First-principles data

Calculations on NbZrSnSe6 in R3 with rVV10 (remark: without LO-TO splitting) yield a highest optical phonon frequency at Γ of 229 1/cm.

Calculations on tetragonal FrNa2AsTe4 in I-42m with PBEsol (remark: without LO-TO splitting) yield a highest optical phonon frequency at Γ of 228 1/cm.

Calculations on trigonal PtTe2 in P-3m1 ((0001) in-plane biaxial strain of -1.6%) with SevenNet-0 (machine-learned potential) (remark: without LO-TO splitting) yield a highest optical phonon frequency at Γ of 124 1/cm.

With r2SCAN, we obtain for orthorhombic Cd4Se2STe in Cmmm (remark: without LO-TO splitting) a highest optical phonon frequency at Γ of 196 1/cm.

Calculations on orthorhombic Ba2SrSc in Pmmm with PET-MAD-S 1.6 (machine-learned potential) (remark: without LO-TO splitting) yield a highest optical phonon frequency at Γ of 112 1/cm.

With PBEsol, we obtain for tetragonal MgHf2Ti in P4/mmm (remark: without LO-TO splitting) a highest optical phonon frequency at Γ of 244 1/cm.

With HSE06+D3, we obtain for trigonal Mg2Al2S3Te2 in P-3m1 (remark: without LO-TO splitting) a highest optical phonon frequency at Γ of 575 1/cm.

Calculations on orthorhombic Ag2CuAl3 in Cmmm (lattice parameters set to Ru2CuAl3 values) with HSE06 (remark: without LO-TO splitting) yield a highest optical phonon frequency at Γ of 372 1/cm.

With rev-vdW-DF2, we obtain for NiAlGe in F-43m (+0.8% uniaxial strain along [110]) (remark: without LO-TO splitting) a highest optical phonon frequency at Γ of 267 1/cm.

Calculations on hexagonal TaNi6Zn in P-6m2 with PET-OMat-S (machine-learned potential) (remark: without LO-TO splitting) yield a highest optical phonon frequency at Γ of 277 1/cm.

With PET-OMat-S (machine-learned potential), we obtain for tetragonal Y2FeZnC in P4/mmm (uniaxially strained by +3.6% along [110], zero transverse strain) (remark: without LO-TO splitting) a highest optical phonon frequency at Γ of 707 1/cm.

With PBEsol, we obtain for orthorhombic VAl2 in Cmmm (remark: without LO-TO splitting) a highest optical phonon frequency at Γ of 397 1/cm.

With r2SCAN+D3(BJ), we obtain for tetragonal Rb2TeO2F4 in I4/m (remark: without LO-TO splitting) a highest optical phonon frequency at Γ of 838 1/cm.

Calculations on orthorhombic WAg2Ni in Pmmm with EAM (force field) (remark: without LO-TO splitting) yield a highest optical phonon frequency at Γ of 205 1/cm.

With PBEsol, we obtain for orthorhombic RbKInF5 in Pmmm (remark: without LO-TO splitting) a highest optical phonon frequency at Γ of 540 1/cm.

With r2SCAN, we obtain for orthorhombic Ta5Cu in Cmmm (remark: without LO-TO splitting) a highest optical phonon frequency at Γ of 185 1/cm.

Calculations on monoclinic SnBr2 in C2/m (uniaxially strained by -1.5% along [100]) with rVV10 (remark: without LO-TO splitting) yield a highest optical phonon frequency at Γ of 153 1/cm.

In the lab, unstrained CuI (F-43m) shows a highest zone-centre phonon of 133 cm⁻¹ (single crystal, 80 K, Raman). Calculations on CuI in F-43m (on the lattice of CuAt) with LDA (remark: without LO-TO splitting) yield a highest optical phonon frequency at Γ of 112 1/cm.

With HSE06, we obtain for tetragonal Pt2AuAg3 in P4/mmm (external pressure of 3 GPa) (remark: without LO-TO splitting) a highest optical phonon frequency at Γ of 185 1/cm.

With PBEsol, we obtain for monoclinic Zn2HgAsI3 in Pm ((010) in-plane biaxial strain of +0.8%) (remark: without LO-TO splitting) a highest optical phonon frequency at Γ of 255 1/cm.

With r2SCAN+D3(BJ), we obtain for orthorhombic Ta6Te3S in Amm2 (uniaxially strained by -3% along [010]) (remark: without LO-TO splitting) a highest optical phonon frequency at Γ of 302 1/cm.

Calculations on Ga4AlP2As3 in R3m (+3% biaxial strain in the (0001) plane, other dimensions held) with PBEsol (remark: without LO-TO splitting) yield a highest optical phonon frequency at Γ of 380 1/cm.

With PBEsol, we obtain for rhombohedral Nb2V3Ni in R-3m (remark: without LO-TO splitting) a highest optical phonon frequency at Γ of 360 1/cm.

Calculations on orthorhombic GaAlBSb3 in Imm2 with PBEsol (remark: without LO-TO splitting) yield a highest optical phonon frequency at Γ of 494 1/cm.

Calculations on trigonal InGa3P2As2 in P3m1 (external pressure of 1 GPa) with HSE06 (remark: without LO-TO splitting) yield a highest optical phonon frequency at Γ of 378 1/cm.

With HSE06, we obtain for MnCo2Al in Fm-3m (+0.8% biaxial strain in the (001) plane) (remark: doubtful; without LO-TO splitting) a highest optical phonon frequency at Γ of 288 1/cm.

Calculations on CrB-type YSi (uniaxially strained by -3% along [010]) with r2SCAN (remark: without LO-TO splitting) yield a highest optical phonon frequency at Γ of 356 1/cm.

With PBEsol, we obtain for inverse spinel Mg2SnO4 in Imma (remark: without LO-TO splitting) a highest optical phonon frequency at Γ of 634 1/cm.

With r2SCAN, we obtain for monoclinic GaAlSb2 in C2/m (remark: without LO-TO splitting) a highest optical phonon frequency at Γ of 330 1/cm.

With PBEsol, we obtain for rhombohedral ZrMoC2 in R3m (remark: without LO-TO splitting) a highest optical phonon frequency at Γ of 706 1/cm.

Calculations on Cu2MoBr6 in R-3 with rVV10 (remark: doubtful; without LO-TO splitting) yield a highest optical phonon frequency at Γ of 208 1/cm.

Calculations on cubic MgScIrNi in F-43m with SOGGA (remark: without LO-TO splitting) yield a highest optical phonon frequency at Γ of 323 1/cm.